## Al2InGaSe6 (space group R3, no. 146), at 6 GPa
HSE06@PBE results
theoretical smallest valence-to-conduction band gap at the same k-point: 1.660 eV

## NaBiSSe (space group I41md), -1.5% biaxial strain in the (110) plane, other dimensions held
DFT (PBEsol) results
theoretical smallest valence-to-conduction band gap at the same k-point: 0.734 eV

## Mg3Zn5Se8 (space group Pm, no. 6)
HSE06@PBE results
theoretical smallest valence-to-conduction band gap at the same k-point: 2.699 eV

## β-trisilicon tetranitride
DFT (PBE) results
theoretical smallest valence-to-conduction band gap at the same k-point: 4.512 eV
observed: Si3N4 (c (cubic), Fd-3m): band gap 4.8 eV

## AlBN2 (space group Amm2, no. 38)
rVV10 results
theoretical smallest valence-to-conduction band gap at the same k-point: 2.577 eV

## zinc monoxide
HSE06@PBE results
theoretical smallest valence-to-conduction band gap at the same k-point: 2.561 eV
observed: band gap 3.2 eV (300 K)

## SnWO5 (space group Pmm2, no. 25)
DFT (PBEsol) results
theoretical smallest valence-to-conduction band gap at the same k-point: 0.712 eV

## In2GaSe3 (space group C2/m, no. 12), under biaxial strain of -1.5% in the (001) plane
PBEsol+D3 results
theoretical smallest valence-to-conduction band gap at the same k-point: 1.171 eV

## Si3Ge5 (space group P-43m, no. 215)
DFT (PBEsol) results
theoretical smallest valence-to-conduction band gap at the same k-point: 0.532 eV

## Al3B5N8 (space group Pmm2, no. 25), at 2 GPa
GLLB-SC results
theoretical smallest valence-to-conduction band gap at the same k-point: 6.110 eV

## Ga4PAs3 (space group Pc, no. 7), under biaxial strain of +3% in the (010) plane
r2SCAN meta-GGA results
theoretical smallest valence-to-conduction band gap at the same k-point: 0.719 eV
observed: Ga4PAs3 (alloy, F-43m): band gap 1.72 eV (film, photoluminescence)

## Li8SnO6 (space group P63cm)
HSE06 hybrid DFT results
theoretical smallest valence-to-conduction band gap at the same k-point: 4.239 eV

## SnGeSSe (space group Pm, no. 6)
rev-vdW-DF2 results
theoretical smallest valence-to-conduction band gap at the same k-point: 0.943 eV

## In2GaAlAs4 (space group Pmm2, no. 25), +2.4% [100]/[001] shear strain
DFT-LDA results
theoretical smallest valence-to-conduction band gap at the same k-point: 0.267 eV

## Sr3HfTi2O9 (space group P4/mmm), -2.4% uniaxial strain along [001]
r2SCAN+rVV10 results
theoretical smallest valence-to-conduction band gap at the same k-point: 2.573 eV

## hexagonal-diamond germanium
r2SCAN meta-GGA results
remark: doubtful: the gap is so narrow that the bands may be crossed or inverted
theoretical smallest valence-to-conduction band gap at the same k-point: 0.078 eV